Calculated properties

DFT-PBEsol gives orthorhombic MgGeN2 (space group Pna21) a static ε_r of 9.
In experiments on CoSi2 (Fm-3m), the C44 is 84 GPa (single crystal, 298 K, ultrasonic). DFT-PBEsol gives fluorite-type cobalt disilicide (space group Fm-3m) an elastic modulus C44 of 93.59 GPa.
In experiments on Pt2Si (I4/mmm), the volume is 15.49 Å³/atom (diffraction). SevenNet-0 (machine-learned potential) predicts that alpha-diplatinum silicide (remark: doubtful) has a cell volume per atom of 16 Å3/atom.
PBE+D3(BJ) predicts that trigonal ScB2As3 (space group P-3m1) (fixed AlB2As3 cell) has an average nearest-neighbor distance of 2.214 angstrom and a mean radius of the first coordination shell around the scandium site of 2.663 angstrom.
PET-OMat-S (machine-learned potential) predicts that TiWCo4 (space group Pmma) (remark: without LO-TO splitting) has a highest Γ-point phonon frequency of 382 cm^-1.
DFT-PBE gives rhombohedral Mg2PCl (space group R3m) (under biaxial strain of +2.4% in the (0001) plane) a strain energy of 8.252 meV per atom and a mean in-plane normal stress in the tension-positive convention of 2.063 GPa.
DFT-PBE predicts that GeSc2SeTe3 (space group Imm2) (+1.5% biaxial strain in the (100) plane) has a cell volume per atom of 29 Å3/atom.
SCAN predicts that orthorhombic caustic soda ((001) plane strained biaxially by +4.5%, remaining dimensions unchanged) has a direction-averaged hole mass m_h (harmonic mean) of 1.523 m₀.
DFT (LDA) gives rhombohedral HgZnSeTe (space group R3m) (remark: without LO-TO splitting) a highest Γ-point phonon frequency of 217 cm^-1.
BLYP gives an isolated sheet of BiGe2SbS5 (remark: doubtful) a conduction band minimum below the vacuum level of 4.6 eV.
DFT-PBE gives BaAgAs (space group P63/mmc) (-1.5% uniaxial strain along [0001]) a strain energy of 1.206 meV per atom and a σ (uniaxial, tension positive) of -0.831 GPa.
DFT-PBE gives an isolated sheet of WSeTe an ionization energy of 4.8 eV.
When unstrained PdPb2 (C16, I4/mcm) is measured, the band gap is 0 eV (a metal, no gap). DFT-PBE predicts that tetragonal PdPb2 (space group I4/mcm) (under biaxial strain of -0.5% in the (001) plane) has a calculated energy gap of 0.0 eV.
PBE0@PBE gives orthorhombic BaPbZr2O6 (space group Pmm2) (+1.6% axial strain along [001] at fixed cross-section) a calculated energy gap of 5.6 eV.
DFT-PBE predicts that SrSnPb2 (space group P4/mmm) (at 1 GPa) (remark: doubtful) has a density of states within about 0.2 eV of the Fermi energy of 0.408 states/eV per atom and a ⟨v_F⟩ of 4.720 10⁵ m/s.
Experiment gives unstrained Zr (P63/mmc) a volume of 23.28 Å³/atom (diffraction). PET-OMat-S (machine-learned potential) gives α-zirconium (under biaxial strain of -1.5% in the (10-10) plane) a cell volume per atom of 23 Å3/atom.